Calculated properties

[DFT-PBE] stannite-type silver zinc tin sulfide, under biaxial strain of +2.4% in the (100) plane: calculated E_gap = 0.2 eV
[GW (G0W0 from LDA)] cubic SrZrO3 (space group Pm-3m): calculated E_gap = 5.1 eV
[HSE06@PBE] Pt3S5Se, sheet: calculated E_gap = 2.6 eV
[r2SCAN+rVV10] MgSnO2 (space group P4/nmm): calculated E_gap = 2.3 eV
[PBE0@PBE] orthorhombic Au2CsGe8Rb5 (space group Pmm2), under biaxial strain of -1.6% in the (001) plane (remark: doubtful: the step to a band edge, which was taken from another method's bands, may not hold here): calculated E_gap = 2.0 eV
[DFT-PBEsol] monoclinic Al5As8In3 (space group Cm), at the lattice parameters of In3Al5P8: calculated E_gap = 1.0 eV
[DFT-PBE] PbO, sheet, +1% biaxial strain in its plane: calculated E_gap = 2.4 eV
[DFT-PBEsol] monoclinic C3GeO8 (space group C2), under biaxial strain of +3% in the (001) plane: calculated E_gap = 3.9 eV
[HSE03] antifluorite rubidium selenide (space group Fm-3m): calculated E_gap = 2.6 eV
[DFT-PBEsol] trigonal C2GePb3 (space group P3m1), pressurized to 3 GPa: calculated E_gap = 0.0 eV
[r2SCAN+D3(BJ)] monoclinic Ga3In5S3Se5 (space group Pm), under biaxial strain of +1% in the (001) plane: calculated E_gap = 0.9 eV
[PBE+D4] trigonal Mg3S7SeZn5 (space group P3m1), under biaxial strain of +1% in the (11-20) plane: calculated E_gap = 1.6 eV
[HSE06@PBE] rhombohedral Al7Te10 (space group R32), under biaxial strain of +1% in the (10-10) plane (remark: doubtful: the k-points may have missed a band edge, or a crossing of bands): calculated E_gap = 2.2 eV
[HSEsol] ScPb2BiO6 (space group Amm2), on the lattice of ScPb2TaO6: calculated E_gap = 0.7 eV
[DFT-PBEsol] InGaAlN3 (space group P3m1), -1.5% biaxial strain in the (0001) plane: calculated E_gap = 0.6 eV
[DFT-PBEsol] CNb2S MAX phase: calculated E_gap = 0.0 eV [measured: band gap 0 eV (a metal, no gap)]
[rev-vdW-DF2] orthorhombic GeSnTe2 (space group Pmn2_1), pressurized to 1 GPa: calculated E_gap = 0.0 eV
[GW (G0W0 from PBE)] 2H-copper gallium oxide (space group P6_3/mmc), under biaxial strain of -1% in the (0001) plane: calculated E_gap = 1.9 eV [measured: unstrained CuGaO2 (delafossite): optical gap 3.6 eV (direct absorption edge)]
[DFT (LDA)] orthorhombic As2In2ScTa (space group F222): calculated E_gap = 0.0 eV
[DFT-PBE] monoclinic Mn2O4Y (space group C2/c), under biaxial strain of -1% in the (001) plane (remark: not the ground state): calculated E_gap = 0.8 eV
[PBE0] orthorhombic O3SnTi (space group Amm2), at the lattice parameters of GeTiO3: calculated E_gap = 2.8 eV [measured: unstrained O3SnTi (R-3): band gap 1.82 eV (powder, diffuse reflectance)]
[DFT-r2SCAN] tetragonal Al6HgZn (space group P4/mmm), under biaxial strain of -1.2% in the (110) plane: calculated E_gap = 0.0 eV
[DFT-r2SCAN] cubic PbSe (lead selenide) (space group Fm-3m), at the lattice parameters of PbS: calculated E_gap = 0.3 eV [measured: unstrained PbSe (cubic, Fm-3m): band gap 0.28 eV (direct)]
[mBJ] titanium dioxide-II, under biaxial strain of +1.5% in the (010) plane: calculated E_gap = 3.3 eV [measured: TiO2 (Pbcn): band gap 3.18 eV (powder, nanostructure, valence-loss EELS and UV-VIS diffuse reflectance)]